formula & space group & system & method & remark & result & measured \\
\hline
face-centered cubic Au & - & - & PBE & - & Poisson's ratio ν$_H$ in the Hill approximation 0.435; polycrystalline longitudinal sound velocity 2.997 km/s; polycrystalline transverse sound velocity 1.013 km/s; Debye temperature from elastic constants 131.1 K & Poisson's ratio = 0.44 (annealed), longitudinal speed of sound = 3200 m/s (298 K, approximate typical value), transverse speed of sound = 1.2 km/s (approximate), Debye temperature = 165 K (low-temperature value) \\
Laves phase CsBi2 & Fd-3m & - & PBEsol & doubtful & DOS near E$_F$ (about ±0.4 eV) 0.346 states/eV per atom & - \\
TiPtSe2Te2 & Cm & sheet, 2 layers & rev-vdW-DF2 & - & DOS near E$_F$ (about ±0.2 eV) 0.203 states/eV per atom & - \\
(100) Ga$_2$PAs surface & #31 & 7.9 Å thick film & HSE06@PBE & - & calculated smallest direct gap 2.443 eV & GaP0.5As0.5 (alloy, F-43m): smallest direct gap = 2.04 eV (polycrystal, 1e+17 carriers per cm³, 300 K, electroreflectance) \\
Si2GeO6 & C2 & neutral Si-on-Ge antisite, 36-atom cell, from the pure elements & LDA & doubtful: it includes the strain energy of another functional's geometry & defect formation energy -3.88 eV & - \\
Hf$_2$S$_3$Se & #156 & substitutional Cl impurity at the S site (ClS) (site 3 of 3), 1 in every 12 substituted & PBE+D3(BJ) & doubtful & net spin magnetisation per cell 0.294 μ_B; maximum site-projected spin moment 0.029 μ_B & - \\
TiO2 & C2221 & - & PBEsol & - & calculated largest energy gap near the Fermi level 3.195 eV; calculated E$_{gap}$ (HOMO-LUMO) 3.195 eV & TiO2 (I41/amd): band gap = 3.4 eV \\
intermetallic TaMo$_2$ & #69 & - & WC & - & DOS near E$_F$ (about ±0.2 eV) 0.507 states/eV per atom; mean Fermi speed 7.814 10⁵ m/s & - \\